[GW (G0W0@r²SCAN)] InAl4N5 (I-4, no. 82): calculated bandgap = 4.38 eV [measured: Al0.8In0.2N (alloy, P63mc): band gap = 4.44 eV (film, in the basal plane, 300 K, spectroscopic ellipsometry)]